Simulation summary

Compound, Symmetry, Case, lab value, Theory, Remark, Result
AgAu3Ga4O8, R-3m, on the lattice of AgAu3In4O8, -, GW (G0W0@r2SCAN), -, calculated direct band gap 0.975 eV
AgF, -, "2D sheet, biaxial in-plane strain ε = -1%", -, HSE06, -, calculated direct band gap 2.992 eV
GeAsSe, Pnna, +1.5% biaxial strain in the (001) plane, -, CAM-B3LYP, -, calculated direct band gap 5.064 eV
Pb3SSeSnTe2, Pmm2, "(001) biaxial strain, ε = -1.6%", -, r2SCAN, doubtful: the gap is so narrow that the bands may be crossed or inverted, calculated direct band gap 0.253 eV
RhC6N6H3, P-31m, "(0001) biaxial strain, ε = -1.2%", -, HSE06, -, calculated direct band gap 7.123 eV; directional harmonic mean hole mass ⟨1/mh*⟩⁻¹ 2.658 m0; E(ε) − E(0) 0.253 meV/atom; ⟨σ∥⟩ (tension positive) -0.240 GPa
As3B4GaPSb, P1, -, -, PBE0, -, calculated direct band gap 3.063 eV
C4H6AuF6N2P, Pa-3, -1% uniaxial strain along [110], -, HISS+SOC, -, calculated direct band gap 6.028 eV
AlB3P4, R3m, -, -, HSE06, -, calculated direct band gap 2.210 eV
Ba4Ge3O12Sn, P1, "(001) biaxial strain, ε = -1%", -, vdW-DF2, -, calculated direct band gap 3.046 eV
La2O6PbTi, R3, -, -, HSE06, -, calculated direct band gap 3.827 eV; median energy of optical excitations 8.387 eV
LiGe2P3, Cc, -, -, HSE06, -, calculated direct band gap 1.617 eV
β-InSe, -, strained +3.6% in shear between [1-100] and [11-20], "InSe (P63/mmc): band gap = 1.34 eV (as the energy of the lowest free exciton, at 17 K, by optical absorption, on a single crystal)", HSE06+D3, -, calculated direct band gap 1.262 eV; E(ε) − E(0) 2.907 meV/atom; shearing stress 0.848 GPa
C5Si4Zr, R3m, -, -, PBEsol, -, calculated direct band gap 0.709 eV
CrGaSe3, P2_1/m, ferromagnetic (010) sheets with alternating magnetization, -, CAM-B3LYP, -, calculated direct band gap 4.396 eV; highest spin magnetic moment among all atomic sites 3.104 Bohr magnetons
BiGaO8V2, P-1, keeping the InGaV2O8 lattice, -, HSE06, -, calculated direct band gap 2.306 eV
C6H8N2, P2_1/c, under 4.5 GPa, -, GW (G0W0@r2SCAN), -, calculated direct band gap 4.870 eV
C10H6Cl2N2S2, P-1, at 2 GPa, -, rVV10, -, calculated direct band gap 2.112 eV
BrIK2O8, I-4m2, -, -, TPSS, -, calculated direct band gap 2.731 eV
Ag6GeO8S, I4_1/amd, -, -, HSE06, -, calculated direct band gap 0.792 eV
Ag2Cl6NaY, R3, under 6 GPa, -, GW (G0W0@HSE06), -, calculated direct band gap 5.559 eV
α-N4Si3, P31c, strained +1.8% in shear between [0001] and [11-20], "unstrained N4Si3 (P31c): optical gap = 5.6 eV (powder, diffuse reflectance edge)", HSE06, -, calculated direct band gap 6.200 eV; E(ε) − E(0) 1.450 meV/atom; shearing stress 2.472 GPa
CSe, Pnma, under 1 GPa, -, PBEsol+D3(BJ), -, calculated direct band gap 2.371 eV
Ca2BiInS5, Cmc21, at 4 GPa, -, HSE12, -, calculated direct band gap 3.076 eV
LiNbO3-type O3SnZn, -, "+3.6% [1-100] uniaxial strain, lateral dimensions fixed", unstrained O3SnZn (R3c): band gap = 3.4 eV, PBEsol, -, calculated direct band gap 0.940 eV
In2MgSe2Te2, C2, "(001) biaxial strain, ε = -1.2%", -, GW (G0W0@HSE06), -, calculated direct band gap 2.304 eV
AsBa4Br2Sb, I-4m2, keeping the Sr4SbAsBr2 lattice, -, r2SCAN0, -, calculated direct band gap 1.500 eV
AtI7Zn4, Cm, -, -, HSE06, -, calculated direct band gap 2.413 eV
HLaS, P-6m2, -, -, GW (G0W0@HSE06), -, calculated direct band gap 3.974 eV
Ag2Al2S3Te, C2, -, -, SCAN, -, calculated direct band gap 2.017 eV
Zn3MgS4, Cmmm, -, "Zn0.75Mg0.25S (alloy, P63mc): band gap = 3.95 eV (film, 300 K, optical transmission)", HSE06, -, calculated direct band gap 0.822 eV; median energy of optical excitations 6.493 eV
TeZn, Pnma, under 0.5 GPa, "TeZn (cubic, F-43m) at ambient pressure: band gap = 2.26 eV (300 K)", WC, -, calculated direct band gap 1.434 eV
Ba2O9Sn3Sr, P4/mmm, -, -, HSE06, -, calculated direct band gap 3.254 eV